First-principles data

PBEsol run on A15 Ta3Sn finished: theoretical band gap = 0.00 eV; vs measured: band gap = 0 eV (A15, a metal, no gap)
r2SCAN run on Cd3Zn4Te7 [R3m], Cu substituting for Cd (site 2 of 3), 1 in 9 finished: lattice constant a = 4.417 Å, lattice constant c = 76.54 Å, mean distance from the doped site to its 4 nearest neighbours = 2.561 Å, change in volume per atom = -1.766 %
r2SCAN run on MnCo5Zn2(100) surface [I4/mmm], 4.0 Å thick film finished: work function = 4.18 eV
HSE06 run on Zn7Al [P-6m2], substitutional In impurity at the Zn site (site 3 of 3), 1 of 21 replaced finished: density of states within about 0.4 eV of the Fermi level = 0.215 states/eV per atom
HISS run on TaRu5Si4(110) surface [P4/mmm], 6.2 Å thick film (remark: doubtful: it includes the strain energy of another functional's geometry) finished: surface energy = 2.32 J/m2
HSE06 run on HfZrCTe(11-20) surface [P-3m1], 3.5 Å thick film finished: density of states within about 0.2 eV of the Fermi level = 0.693 states/eV per atom
HSE06 run on LiPtSn [F-43m] finished: theoretical band gap = 0.00 eV
r2SCAN run on WPt12Al3 [P4/mmm], Ni substituting for Al (site 1 of 2), 1 in 6 finished: lattice constant a = 3.906 Å, lattice constant c = 15.63 Å, mean distance from the doped site to its 12 nearest neighbours = 2.752 Å, change in volume per atom = -0.242 %
LDA run on HgS (mercury sulfide) [P42/mnm], neutral S-on-Hg antisite defect, 32-atom supercell finished: theoretical gap between filled and empty levels = 0.000 eV
SCAN+rVV10 run on TaW4MoN6 [P3m1], substitutional As impurity at the N site (site 2 of 6), 1 of 24 replaced finished: density of states within about 0.4 eV of the Fermi level = 0.525 states/eV per atom
HSE06 run on CaMg3 [P63/mmc], (10-10) surface, 11.7 Å film finished: theoretical band gap = 0.00 eV
r2SCAN run on HfW2C2 [R-3m], P substituting for C, 1 in 14 finished: lattice constant a = 3.129 Å, lattice constant c = 22.42 Å, mean distance from the doped site to its 6 nearest neighbours = 2.464 Å, change in volume per atom = 2.749 %
HISS run on CuGa2Te4 [P-42m] finished: density of states within about 0.4 eV of the Fermi level = 0.368 states/eV per atom
PBEsol+DMFT run on Mn2InTaO6 [R3], Tl substituting for In, 1 in 4 finished: largest lasting moment of a d shell in the paramagnet = 4.838 μB, largest instantaneous moment of a d shell = 4.854 μB
r2SCAN run on Nb2VCN2 [Pm], substitutional B impurity at the C site (site 1 of 2), 1 of 4 replaced finished: lattice constant a = 5.879 Å, lattice constant b = 2.800 Å, lattice constant c = 7.736 Å, mean distance from the doped site to its 6 nearest neighbours = 2.215 Å, change in volume per atom = 0.968 %
PBEsol run on fergusonite lanthanum niobate, substitutional P impurity at the O site (site 2 of 2), 1 of 16 replaced finished: theoretical widest gap near the Fermi level = 0.945 eV, theoretical gap between filled and empty levels = 0.371 eV; vs measured: LaNbO4 (C2/c): optical gap = 4.35 eV (from a fit that allows for excitons, at an unstated temperature, by diffuse reflectance, on a powder)
PBEsol run on CoAsTe [P213] (remark: without LO-TO splitting) finished: highest zone-center phonon frequency = 270 cm-1
HSE06 run on BaZn2Bi2 [P-3m1] (remark: doubtful: it includes the strain energy of another functional's geometry) finished: formation energy = -0.47 eV/atom
LDA run on Y2NiF8 [C2/m], (110) surface, 16.5 Å film finished: theoretical band gap = 0.96 eV
PBEsol run on La2IrRhP2O2 [P-4m2], substitutional Mn impurity at the Rh site, 1 of 4 replaced (remark: doubtful) finished: substitution energy = -0.50 eV
r2SCAN run on In (indium) [P4132] finished: volume = 27.1 Å³/atom; vs measured: In (I4/mmm): volume = 26.14 Å³/atom (diffraction)
r2SCAN run on CaYNi2As2 [P63/mmc] finished: density of states within about 0.4 eV of the Fermi level = 0.499 states/eV per atom
PET-MAD-S 1.6 (machine-learned potential) run on Ti3Pd3SiGe2 [P-62m] finished: bulk modulus = 159 GPa
LDA run on HfTaN2 [P-3m1] finished: density of states within about 0.2 eV of the Fermi level = 0.418 states/eV per atom, mean Fermi velocity = 4.819 10⁵ m/s